Simulation summary

A (001) slab of KO₄Cl (with a thickness of about 7 Å) was studied in LAK, where its calculated electronic band gap equals 6.18 eV.
Within DFT (r2SCAN), GaAl₄As₃Sb₂ in #8 is found to have a cell length a of 7.193 Å, a unit-cell edge length b of 20.75 Å and a c of 4.151 Å.
Within EAM (force field), FeCo₂Pt(0 1 0) surface in #12 (thickness t = 6.4 Å) is found to have a surface energy σ of 2.58 J/m2.
RbLiF₂(0 0 1) surface in #15 (thickness t = 7.7 Å) was studied in DFT-PBE (remark: doubtful: it includes the strain energy of another functional's geometry), where its surface energy σ equals 0.45 J/m2.
Within PBE0@PBE, Al₂Si₂O₇(0 0 1) surface in #15 (thickness t = 8.8 Å) is found to have a calculated lowest direct band-gap energy E_dir of 7.249 eV.
Within DFT-PBEsol, a neutral Zr vacancy (site 1 of 2) in HfZr3O8 in Pmm2 (24-atom cell) is found to have an avg. 1NN radial relaxation around the defect (+ outward, − inward) of 0.212 Å and a largest displacement magnitude among host-lattice atoms of 0.282 Å.
Within DFT-PBEsol, Sb substituting for Hg in stannite Cu₂HgSiTe₄ (1 of 4 replaced) is found to have a calculated HOMO-LUMO energy gap ΔEHL of 0.000 eV.
Within PBE+rVV10L, TiSnS₂Se₂ in #12 is found to have a N(E) within ~0.2 eV of EF of 0.287 states/eV per atom.
alpha-tin monosulfide(1 1 0) surface in #62 (thickness t = 5.7 Å) was studied in MS2, where its calculated lowest direct band-gap energy E_dir equals 1.113 eV. When bulk SnS (alpha-SnS, orthorhombic Pnma) is measured, the smallest direct gap is 1.3 eV (single crystal, 300 K, spectroscopic ellipsometry).
Within DFT-PBE, wurtzite gallium phosphide in #186 is found to have a cell length a of 3.880 Å, a c of 6.393 Å, a mass density of 4.012 g/cm³, a ⟨dNN⟩ of 2.381 Å and a shortest interatomic distance of 2.381 Å. Experiment gives GaP (F-43m) a density of 4.1297 g/cm³ (single crystal, 300 K). Experiment gives GaP (P63mc) a = 3.839, c = 6.34 Å (nanostructure, powder X-ray diffraction).
The (0 0 1) surface of karrooite (magnesium dititanate) (thickness t = 15.2 Å) was studied in DFT-PBE, where its ionization potential (IP) equals 6.11 eV.
A neutral B vacancy defect in boron phosphide (BP) in #44 (biaxial ε∥ = -1.2% on (110), 32 atoms/cell) was studied in HSEsol, where its calculated largest gap near EF equals 0.652 eV and its calculated HOMO-LUMO energy gap ΔEHL equals 0.000 eV. In the lab, undoped BP (adamantine, F-43m) shows a band gap of 2.0 eV (300 K).
A 2D sheet of GeBiSbTe₄ in #160 (1 ML) was studied in r²SCAN+rVV10 (remark: doubtful: it includes the strain energy of another functional's geometry), where its formation enthalpy equals -0.08 eV atom⁻¹.
A sheet of InSbSeTe2 in R3m (1 layer) was studied in DFT (LDA), where its electron affinity equals 5.04 eV.
Within DFT-PBE, In substituting for Pb in SiPb in #186 (1 of 18 replaced) is found to have a N(E) within ~0.4 eV of EF of 0.143 states/eV per atom.
Within DFT-PBEsol, VNbN₂(112̄0) surface in #156 (thickness t = 4.7 Å) is found to have a vacuum work function of 3.67 eV.
Within DFT-PBE, the (0 0 1) surface of nickel monoboride (NiB) in #63 (thickness t = 10.4 Å) is found to have a vacuum work function of 5.20 eV.
Al₂PAs in #160 was studied in DFT-PBEsol, where its C13 equals 42.46 GPa, its C33 equals 152.8 GPa and its C44 equals 37.23 GPa.
Within DFT-PBEsol, B20 manganese monosilicide(0 0 1) surface (thickness t = 9.0 Å) is found to have a N(E) within ~0.2 eV of EF of 0.569 states/eV per atom, a spin polarization near the Fermi level of -34.22 % and a maximum spin magnetic moment on a single atom of 2.840 μ_B.
Within PBE+D3, neutral Li in an interstitial position in PbSiC₂ in #156 (36-atom cell, μi = μi(pure element)) (remark: doubtful: it includes the strain energy of another functional's geometry) is found to have an E_form of 1.18 eV.
Within DFT-PBEsol, a neutral vacancy in lithium (Li) in #166 (biaxial ε∥ = +2% on (111), 36 atoms/cell) is found to have an avg. 1NN radial relaxation around the defect (+ outward, − inward) of -0.040 Å and a largest displacement magnitude among host-lattice atoms of 0.078 Å.
Within rVV10, Pb substituting for Sb in hexagonal GST (7.14% Pb doping) is found to have a cell length a of 4.350 Å, a c of 17.25 Å, an average of the 6 shortest interatomic distances from the doping site of 3.242 Å and an atomic volume change ΔΩ/Ω0 of -0.622 %.
GaAlO₃(112̄0) surface in #161 (thickness t = 7.3 Å) was studied in DFT-PBEsol, where its ionization potential (IP) equals 7.08 eV.
Within WC, the (0001) surface of hcp Pb in P63/mmc (5.8 Å film) is found to have a surface energy σ of 0.34 J/m2. Experiment gives Pb (fcc, Fm-3m) a mean surface energy of 0.61 J/m² (best value, extrapolated to 0 K).
Within DFT-PBE, CdHgSSe in #160 (remark: doubtful: it includes the strain energy of another functional's geometry) is found to have a formation enthalpy of -0.38 eV atom⁻¹.
Within PBE+D3(BJ), zirconium disulfide (ZrS₂) in #186 is found to have a cell volume per atom of 22.1 Å³ per atom.
Within PET-MAD-S 1.6 (machine-learned potential), As substituting for Sn in Cu₂SnBi in #187 (1 of 8 replaced) is found to have a substitution energy of 0.26 eV.
Within SCAN, Sr substituting for Na (11-fold site) in hexagonal sodium antimonide (1 of 18 replaced) (remark: doubtful: it includes the strain energy of another functional's geometry) is found to have a substitution energy of 0.23 eV.
Within DFT-PBEsol, Ta₅Nb(1 0 0) surface in #10 (thickness t = 11.3 Å) is found to have a surface energy σ of 2.92 J/m2.
SnGeN₂ in #46 was studied in MACE-MPA-0 (machine-learned potential), where its cell volume per atom equals 14.3 Å³ per atom.
A sheet of NiSnBr6 in R3 (2 layers) was studied in DFT-PBEsol, where its calculated electronic band gap equals 1.11 eV.
calcium cyanamide (CaCN₂) in #12 was studied in DFT-PBEsol, where its ε∞ (isotropic average) equals 3.450 and its mean long-wavelength refractive index equals 1.857.